{"formula": "rhombohedral ordered Sc₀.₇₅Al₀.₂₅N", "sg": "R3̄m", "case": "(112̄0) surface plane, 4.6 Å slab", "xc": "hybrid DFT (HSE06)", "computed lowest direct bandgap [eV]": 0.992}
{"formula": "monoclinic yttrium orthoniobate (YNbO₄)", "sg": "P2₁", "expt.": "YNbO4 (C2/c): optical gap 4.4 eV (luminescence excitation spectrum)", "xc": "DFT (PBEsol)", "computed lowest direct bandgap [eV]": 3.120}
{"formula": "B20 osmium monosilicide", "expt.": "band gap 0.34 eV (cubic FeSi type, 300 K)", "xc": "TPSS", "computed lowest direct bandgap [eV]": 0.570}
{"formula": "rhombohedral Cs₄CdAsP", "sg": "R3m", "case": "(112̄0) surface plane, 12.4 Å slab", "xc": "HSE06@PBE", "computed lowest direct bandgap [eV]": 1.030}
{"formula": "CdMgS2", "sg": "P3m1", "case": "(11-20) surface, 4.1 Å film", "xc": "HSE06@PBE", "computed lowest direct bandgap [eV]": 3.912}
{"formula": "monoclinic Hf₂N₂O", "sg": "C2/m", "case": "(100) surface plane, 11.1 Å slab", "xc": "PBE0+D3(BJ)", "computed lowest direct bandgap [eV]": 4.104}
{"formula": "trigonal ordered ZnS₀.₅Se₀.₅", "sg": "P3m1", "xc": "HSE06+D3(BJ)-ATM", "computed lowest direct bandgap [eV]": 2.456}
{"formula": "rock-salt stannous selenide", "sg": "Fm3̄m", "case": "(001) surface plane, 9.0 Å slab", "expt.": "bulk SnSe (orthorhombic, Pnma): smallest direct gap 1.2 eV (300 K)", "xc": "SCAN", "computed lowest direct bandgap [eV]": 0.408}
{"formula": "tetragonal Na₆PbO₅", "sg": "I4mm", "xc": "PBEsol+D3(BJ)", "computed lowest direct bandgap [eV]": 1.038}
{"formula": "tetragonal Ga₂AlSb₃", "sg": "I4̄m2", "case": "(100) surface plane, 8.8 Å slab", "xc": "DFT (r2SCAN)", "computed lowest direct bandgap [eV]": 0.888}
{"formula": "hexagonal boron nitride (BN)", "sg": "P6̄m2", "case": "freestanding sheet, 5 layers thick", "expt.": "BN (hexagonal (h-BN), P63/mmc): smallest direct gap 6.4 eV (film, 300 K, photocurrent spectroscopy)", "xc": "DFT (r2SCAN)", "computed lowest direct bandgap [eV]": 5.130}
{"formula": "anatase HfO2", "sg": "I41/amd", "case": "(100) surface, 7.9 Å film", "expt.": "bulk HfO2 (phase not stated): smallest direct gap 5.9 eV", "xc": "GLLB-SC", "computed lowest direct bandgap [eV]": 7.553}
{"formula": "Te", "sg": "P3121", "expt.": "band gap 0.34 eV (crystalline Te)", "xc": "DFT (PBEsol)", "computed lowest direct bandgap [eV]": 0.287}
{"formula": "B1 magnesium selenide", "expt.": "MgSe (zinc blende, F-43m): band gap 4.05 eV (300 K)", "xc": "HSE06@PBE", "computed lowest direct bandgap [eV]": 3.540}
{"formula": "B3 aluminum monophosphide", "case": "(110) surface plane, 5.8 Å slab", "expt.": "bulk AlP (zincblende, F-43m): smallest direct gap 3.62 eV (300 K, excitonic gap, photoluminescence)", "xc": "DFT (PBEsol)", "computed lowest direct bandgap [eV]": 0.534}
{"formula": "rutile titanium(IV) oxide", "sg": "P4₂/mnm", "case": "(101) surface plane, 7.4 Å slab", "expt.": "bulk TiO2 (rutile, P42/mnm): smallest direct gap 3.2 eV", "xc": "DFT (PBEsol)", "computed lowest direct bandgap [eV]": 1.929}